DFT results

formula; symmetry; system; experimental value; theory; remark; result
Mg4P2Se; P4/mmm, No. 123; neutral P_Se defect, 28-atom cell, from the pure elements; -; PET-OMat-S (machine-learned potential); -; energy of formation 1.50 eV
(11-20) Cd2ZnTe3 surface; P3m1, No. 156; 4.6 Å film; -; GGA-PBE; -; ionization energy 5.43 eV
RuTi; -; (110) surface slab, about 9 Å thick, with Ta for the outermost Ti; -; GGA-PBEsol; -; density of electronic states g(E) within roughly 0.2 eV on either side of the Fermi level 0.592 states/eV per atom
MnP-type NiSi; Pnma; (100) surface, 5.1 Å film; NiSi (Pnma): work function 4.84 eV; GGA-PBEsol; -; electron work function 4.92 eV
spinel magnesium thioaluminate; -; -; MgAl2S4 (Pnma): optical gap 4.33 eV (at 13 K, by optical absorption, on a single crystal); GGA-PBEsol; -; calculated VBM–CBM gap 2.43 eV
ordered Cs1.5K0.5PO3F; Pmn21, No. 31; -; -; SevenNet-0 (machine-learned potential); -; cell volume per atom 20.8 Å³/atom
Ta; Im-3m; -; -; GGA-PBEsol; -; density of electronic states g(E) within roughly 0.4 eV on either side of the Fermi level 1.268 states/eV per atom
(110) LiRh2As surface; Fm-3m, No. 225; 10.3 Å film; -; GGA-PBEsol; -; surface energy γ 1.16 J/m2
PtAgCu3; R3m; (11-20) surface, 5.5 Å film; -; GGA-PBE; -; "⟨dNN⟩ 2.517 Å; slab thickness d between the centres of the outermost atoms 4.441 Å; closest atom–atom distance 2.432 Å"
Hf2Zr4C3N3; C2/m, No. 12; -; -; GGA-PBE; -; density of electronic states g(E) within roughly 0.4 eV on either side of the Fermi level 0.259 states/eV per atom
FeCo2Si6; P-3m1, No. 164; -; -; GGA-PBEsol; -; "a 3.758 Å; cell length c 9.249 Å; density 5.024 g/cm^3; ⟨dNN⟩ 2.300 Å; closest atom–atom distance 2.292 Å"
ordered In0.4Ga0.2Al0.4N; Imm2, No. 44; -; -; PET-OMat-S (machine-learned potential); -; Debye temperature derived from elastic moduli 560.0 K
HfSnZr2S8; P2/m; -; -; r²SCAN+rVV10; -; cell volume per atom 22.9 Å³/atom
Hf3ZrTi2C3N3; P31m, No. 157; -; -; rVV10; doubtful: it includes the strain energy of another functional's geometry; energy of mixing ΔE_mix (reference states: HfZrCN and HfTiCN, both in space group P3m1) 11.91 meV atom⁻¹
CsCl-type HfCo; -; -; volume 15.84 Å³/atom (diffraction); PET-OMat-S (machine-learned potential); -; cell volume per atom 15.7 Å³/atom
InGaSe3; R3m, No. 160; two-dimensional crystal, 1 layer; -; PBE+D3(BJ); doubtful; ionization energy 6.13 eV
ordered Sc0.25In0.5Al0.25N; -; (010) surface slab, about 8 Å thick (on the ordered crystal's own axes), with P for the outermost N; -; HSEsol; -; ionization energy 6.23 eV
Bi2Te3; R-3m; sheet, 2 layers; bulk Bi2Te3 (R-3m): smallest direct gap 0.18 eV; DFT-LDA; -; calculated smallest direct gap 0.525 eV
Al4GeO8; C2/m, No. 12; -; -; GGA-PBE; -; mh* (harmonic average over directions) 5.210 m_0
Ga2TeSe; R-3m; -; GaTe0.5Se0.5 (alloy, monoclinic, C2/m): band gap 1.8 eV (nanostructure, photoluminescence); PBE+D3(BJ); -; calculated VBM–CBM gap 0.00 eV
(001) Ag2Ni3Sn2 surface; C2/m, No. 12; 10.0 Å film; -; MACE-MPA-0 (machine-learned potential); -; surface energy γ 1.04 J/m2
Ga5As4Bi; Cm, No. 8; P_As defect (site 2 of 2), 1 in 12; -; DFT-LDA; doubtful: it includes the strain energy of another functional's geometry; substitutional energy -0.02 eV
Sb2S3; Pnma; sheet, 2 layers; -; HSE06@PBE; -; ionization energy 5.71 eV
Si5GeC2Sn2; Imm2; -; -; GGA-PBEsol; doubtful: the cell and its end members may not have kept one structure; energy of mixing ΔE_mix (reference states: Si5Ge3Sn2 and Si5C3Sn2, both in space group Imm2) -39.81 meV atom⁻¹
ZnCd3Te2Se2; Cmm2; -; -; DFT-LDA; -; "mh* (harmonic average over directions) 0.127 m_0; isotropic shear modulus μ (Hill approximation) 17.94 GPa; VRH-averaged elastic modulus E 48.45 GPa; ω_max(Γ) of the simulation cell 194.7 cm⁻¹; energy of mixing ΔE_mix (reference states: ZnCd3Te4 and ZnCd3Se4, both in space group P-43m) 16.19 meV atom⁻¹"
W2MoSi6; C222; -; -; GGA-PBEsol; -; calculated VBM–CBM gap 0.00 eV
FeCoB2; Pmn21, No. 31; -; -; GGA-PBE; -; "density of electronic states g(E) within roughly 0.4 eV on either side of the Fermi level 0.669 states/eV per atom; spin polarization around the Fermi energy -48.09 %; maximum spin magnetic moment on a single atom 1.210 Bohr magnetons"
KCrP2S7; C2, No. 5; neutral P_S defect (site 3 of 4), 33-atom cell, from the pure elements; -; SevenNet-l3i5 (machine-learned potential); -; energy of formation 1.32 eV
MgZn2O3; Cmc21; neutral O vacancy (site 3 of 3), 24-atom cell, from the pure elements; -; GGA-PBE; -; energy of formation 4.21 eV
LaY; P-6m2; -; -; SevenNet-0 (machine-learned potential); -; lowest zone-center optical phonon frequency (negative if imaginary) 43.68 cm⁻¹
Ti2TaNi3Ge3; Amm2, No. 38; -; -; DFT-LDA; -; density of electronic states g(E) within roughly 0.4 eV on either side of the Fermi level 0.661 states/eV per atom
(010) ordered Ga0.5Al0.5N surface; Cm, No. 8; 6.3 Å film; -; PBE0@PBE; -; ionization energy 7.15 eV